At the DFT-LDA level, SbTeS (space group P-1, no. 2) shows a highest Γ-point phonon frequency of the simulation cell of 307.3 cm-1.

According to r²SCAN, RbPbSbCl6 (space group P312, no. 149) (P = 0.5 GPa) has a relative volume variation of -4.321 %.

At the r²SCAN level, NaLi3Sr2S4 (space group Cm) shows an average S-site bond length (first coordination sphere) of 2.739 angstrom.

According to DFT-LDA, MgHg3S4 (space group P3m1) (remark: doubtful: the gap is so narrow that the bands may be crossed or inverted) has a calculated bandgap of 0.02 eV.

According to r²SCAN, cubic BaFeO3 (space group Pm-3m) has a density of states within about 0.2 eV of the Fermi energy of 0.120 states/eV per atom, a spin polarization around the Fermi energy of 80.97 % and a maximum local spin moment of 3.404 μ_B.

According to r²SCAN, CuNbO3 (space group C2/m) (+1.6% biaxial strain in the (001) plane) has a cell length a of 9.696 angstrom, a lattice parameter b of 8.686 angstrom, a cell length c of 6.715 angstrom, a mass density of 4.803 g/cm³, an average nearest-neighbor distance of 1.838 angstrom and a d_min(O–first shell) of 1.783 angstrom. As measured, CuNbO3 (C2/m) has a = 9.499, b = 8.439, c = 6.768 Å (powder X-ray diffraction, on the paper's own axes).

At the r²SCAN level, GeN (space group Pnnm, no. 58) (remark: without LO-TO splitting) shows a highest phonon wavenumber at q = 0 (without LO–TO splitting) of 869 cm-1.

At the GGA-PBEsol level, Zr4PdLi (space group P4/mmm, no. 123) shows a K0 of 73 GPa.

At the MACE-MPA-0 (machine-learned potential) level, ZnCdHfO4 (space group Amm2) shows a highest Γ-point phonon frequency of the simulation cell of 708.4 cm-1.

According to r²SCAN, CsSbCl6 (space group R-3, no. 148) (ε_biax = +2.4% in the (0001) plane) has a calculated minimum direct energy gap of 2.500 eV.

According to WC, CsBiSTe (space group R3m) has an electron band mass of 0.16 m₀.

According to r²SCAN, VCrIr3Ni3 (space group P-6m2, no. 187) (remark: without LO-TO splitting) has a highest phonon wavenumber at q = 0 (without LO–TO splitting) of 275 cm-1.